At the DFT (PBEsol) level, a neutral Li interstitial in ScCr2AlO6 in R3 (40-atom cell) shows a net spin magnetic moment per cell of 23 Bohr magnetons and a largest local magnetic moment (spin contribution) of 2.478 Bohr magnetons. According to r2SCAN meta-GGA, anti-Ruddlesden-Popper OSb<sub>2</sub>Sr<sub>4</sub> has a unit-cell parameter a of 4.988 Å, a lattice parameter c of 17.32 Å, a calculated density of 4.701 g/cm^3, a mean nearest-neighbour (NN) spacing of 2.861 Å and a mean separation ⟨d⟩ between antimony and its 9 closest neighbors of 3.493 Å. At the r2SCAN meta-GGA level, a neutral vacant O site (Va<sub>O</sub>) (site 2 of 4) in O<sub>9</sub>ReW<sub>2</sub> in Cmmm, #65 (24-site supercell, all Δμ = 0 relative to the elemental phases) shows a ΔE<sub>f</sub> of 4.44 eV. At the MACE-MPA-0 (machine-learned potential) level, the (100) surface plane of H<sub>5</sub>NiSr<sub>2</sub> in I4mm, #107 (thickness t = 7.8 Å) shows a surface energy per unit area of 0.70 J/m². At the r²SCAN+rVV10 level, a neutral F interstitial in RaMn2O3 in C2/m (36-atom cell, from the pure elements) (remark: doubtful: it includes the strain energy of another functional's geometry) shows a ΔE<sub>f</sub> of -3.14 eV. At the r²SCAN-L level, a neutral Mg vacancy (next to 3 Hf, 3 Mg and 8 Pt) in Mg2HfPt3 in P-3m1 (36-atom cell) shows an electronic DOS in a window of about ±0.4 eV centered on the Fermi energy of 0.457 states/eV per atom. According to rVV10, a two-dimensional (2D) nanosheet of boron monoselenide in Fmm2, #42 (layer count 4) (remark: doubtful) has an electron effective mass of 0.33 m0. At the SCAN+rVV10 level, Zr substituting for Zn in zinc-blende ZnSe in F-43m (1 in 16) shows a net spin magnetic moment per cell of 1.926 Bohr magnetons and a largest local magnetic moment (spin contribution) of 1.148 Bohr magnetons. According to r2SCAN meta-GGA, NbBC in P-6m2 (remark: doubtful: the cell and its end members may not have kept one structure) has a formation energy referenced to the P63/mmc phases of NbB<sub>2</sub> and NbC<sub>2</sub> of -263.0 meV/atom. According to DFT (PBEsol), the (110) surface plane of Co<sub>2</sub>InTa in Fm-3m, #225 (thickness t = 4.3 Å) has a magnetic moment of 0.00 Bohr magnetons per atom. According to AM05, Au substituting for Ta (3-fold site) in Ba5Ta4O15 in P-3m1 (1 in 4) has a calculated largest E<sub>g</sub> near the Fermi energy of 1.366 eV and a calculated energy gap between occupied and unoccupied states of 1.366 eV. In the lab, undoped Ba5Ta4O15 (P-3m1) shows a band gap of 4.5 eV (powder, diffuse reflectance). At the BLYP level, AlGaSe<sub>2</sub>Zr<sub>6</sub> in Amm2, #38 shows an electronic DOS in a window of about ±0.4 eV centered on the Fermi energy of 0.653 states/eV per atom.